DFT results

AlCr [Fd-3m] by LDA -> max. atomic spin moment ms 1.412 Bohr magnetons
MgPdCuO4 [Imma] by PBEsol -> max. atomic spin moment ms 0.589 Bohr magnetons
OPrSbZn [P4/nmm] by MVS -> max. atomic spin moment ms 1.875 Bohr magnetons
hexagonal GOS (10-11) [P-3m1], slab thickness = 5.9 Å by HISS -> max. atomic spin moment ms 6.922 Bohr magnetons
ferric vanadate (FeVO4) [Pnc2] by r²SCAN+rVV10 (remark: not the ground state) -> max. atomic spin moment ms 3.993 Bohr magnetons; vs observed: FeVO4 (P-1): ordered moment 4.51 μB (for Fe, the largest of three sites, along the ellipse's major axis, at 2 K, by neutron diffraction)
cerium sulfide iodide (CeSI) [Pbca], (001)-oriented surface, slab thickness = 3.7 Å by optPBE-vdW -> max. atomic spin moment ms 0.988 Bohr magnetons
Rb3IrO4 [I4/mmm], Pt substituting for Ir, 1 in 4 by vdW-DF2 -> max. atomic spin moment ms 1.015 Bohr magnetons
F6GeK2Mn [R-3] by r²SCAN+rVV10 -> max. atomic spin moment ms 4.391 Bohr magnetons
CoO5SrTe (110) [C2/c], slab thickness = 10.4 Å by r²SCAN+rVV10 -> max. atomic spin moment ms 2.516 Bohr magnetons
CsNaC2 [Pbcm], neutral C vacancy (5-fold site), 32-atom cell by r²SCAN+D3(BJ) (remark: doubtful: differences from other cells or methods may come from unequal k-meshes, smearings or other settings) -> max. atomic spin moment ms 1.454 Bohr magnetons
holmium orthovanadate (HoVO4) [I4_1/a], (001)-oriented surface, slab thickness = 11.1 Å by HSE06 -> max. atomic spin moment ms 3.942 Bohr magnetons
Cl6MgV2 [C2/m], 2D sheet, 1-layer by rVV10 (remark: not the ground state) -> max. atomic spin moment ms 2.585 Bohr magnetons